GaB2P3 (Cmc21) by r2SCAN → calculated maximum gap around the Fermi energy 0.470 eV, calculated energy gap between occupied and unoccupied states 0.470 eV
InGaTe2 (P-6m2) by PBE0 → calculated maximum gap around the Fermi energy 1.493 eV, calculated energy gap between occupied and unoccupied states 1.493 eV
triclinic Sn2Cd2GeO8 (P-1), antimony-for-tin substitution, 1-in-4 replacement by SCAN → calculated maximum gap around the Fermi energy 1.025 eV, calculated energy gap between occupied and unoccupied states 0.000 eV
trigonal Al5GaP6 (P3m1), neutral aluminum on the phosphorus site (site 5 of 6), 36 atoms per supercell by PBE+D3 → calculated maximum gap around the Fermi energy 0.676 eV, calculated energy gap between occupied and unoccupied states 0.000 eV
trigonal MoWS3Te (P3m1), antimony-for-tellurium substitution, 1-in-4 replacement by PBE+rVV10L → calculated maximum gap around the Fermi energy 0.323 eV, calculated energy gap between occupied and unoccupied states 0.000 eV
Mo2Se3Te (P3m1), neutral Te vacancy, 24-atom cell by HSE06 → calculated maximum gap around the Fermi energy 0.805 eV, calculated energy gap between occupied and unoccupied states 0.805 eV; vs measured: Mo2Se3Te (alloy, P63/mmc): optical gap 1.42 eV (1 layer, photoluminescence peak)
orthorhombic In2Ca2O5 (Ima2), germanium-for-indium substitution (4-fold site), 1-in-8 replacement by r2SCAN → calculated maximum gap around the Fermi energy 1.483 eV, calculated energy gap between occupied and unoccupied states 0.000 eV
Ca2Mn3O8 (C2/m) by AM05 → calculated maximum gap around the Fermi energy 0.690 eV, calculated energy gap between occupied and unoccupied states 0.690 eV
orthorhombic antimony selenide iodide (Pnma), tellurium-for-iodine substitution, 12.5% Te doping by LDA → calculated maximum gap around the Fermi energy 0.791 eV, calculated energy gap between occupied and unoccupied states 0.000 eV; vs measured: undoped SbSeI (Pnma): band gap 1.7 eV (single crystal, indirect)
rhombohedral Al2YLaO6 (R32) by HSEsol → calculated maximum gap around the Fermi energy 6.163 eV, calculated energy gap between occupied and unoccupied states 6.163 eV
delafossite copper indium oxide, magnesium-for-indium substitution, 1-in-7 replacement by PBEsol → calculated maximum gap around the Fermi energy 0.711 eV, calculated energy gap between occupied and unoccupied states 0.000 eV
orthorhombic SnTiBa2O6 (Amm2) by PBEsol0 → calculated maximum gap around the Fermi energy 4.579 eV, calculated energy gap between occupied and unoccupied states 4.579 eV
rhombohedral AlGaSb2 (R3m), neutral aluminum on the gallium site, 28 atoms per supercell by r2SCAN → calculated maximum gap around the Fermi energy 0.663 eV, calculated energy gap between occupied and unoccupied states 0.663 eV
CsCdF3 (R-3m), under +3% of biaxial strain in the (111) plane (on the ordered crystal's own axes) by PBE+D3 → calculated maximum gap around the Fermi energy 3.139 eV, calculated energy gap between occupied and unoccupied states 3.139 eV
beta-cristobalite silicon(IV) oxide (I-42d), (001) biaxial strain, ε_∥ = +1% by LDA → calculated maximum gap around the Fermi energy 5.553 eV, calculated energy gap between occupied and unoccupied states 5.553 eV; vs measured: unstrained SiO2 (quartz, P3121): band gap 9.0 eV (approximate)
monoclinic Cu7InO4 (P2/m), fluorine-for-oxygen substitution (4-fold site), 1-in-8 replacement by PBEsol → calculated maximum gap around the Fermi energy 0.297 eV, calculated energy gap between occupied and unoccupied states 0.000 eV
chalcopyrite AgAlS2 (I-42d) by HSE06@PBE → calculated maximum gap around the Fermi energy 3.110 eV, calculated energy gap between occupied and unoccupied states 3.110 eV; vs measured: band gap 3.13 eV (chalcopyrite)
monoclinic SnGe2Si3N8 (C2), indium-for-silicon substitution (site 2 of 2), 1-in-6 replacement by r2SCAN → calculated maximum gap around the Fermi energy 1.855 eV, calculated energy gap between occupied and unoccupied states 0.281 eV
trigonal In4Se3S (P3m1), neutral sulfur on the selenium site (site 1 of 3), 32 atoms per supercell by PBE+D4 → calculated maximum gap around the Fermi energy 0.481 eV, calculated energy gap between occupied and unoccupied states 0.481 eV
rutile germanium(IV) oxide (P42/mnm) by PBEsol0 → calculated maximum gap around the Fermi energy 4.403 eV, calculated energy gap between occupied and unoccupied states 4.403 eV; vs measured: band gap 4.68 eV (rutile, 10 K, optical absorption)
rhombohedral Cu7AgO4 (R-3m) by PBE+D3(BJ) → calculated maximum gap around the Fermi energy 0.386 eV, calculated energy gap between occupied and unoccupied states 0.386 eV
GaAlN2 (Cm), Zn substituting for Ga (site 1 of 3), 1 in 9 by PBEsol → calculated maximum gap around the Fermi energy 2.740 eV, calculated energy gap between occupied and unoccupied states 0.000 eV
Cd6S5Se (P3m1), neutral S vacancy (site 2 of 5), 36-atom cell by LDA → calculated maximum gap around the Fermi energy 0.728 eV, calculated energy gap between occupied and unoccupied states 0.728 eV
LuYCl6, tellurium-for-chlorine substitution in a sheet, 1-in-24 replacement by HSE03 → calculated maximum gap around the Fermi energy 2.593 eV, calculated energy gap between occupied and unoccupied states 1.662 eV, cell spin magnetic moment 1 μ_B, maximum spin magnetic moment on a single atom 0.490 μ_B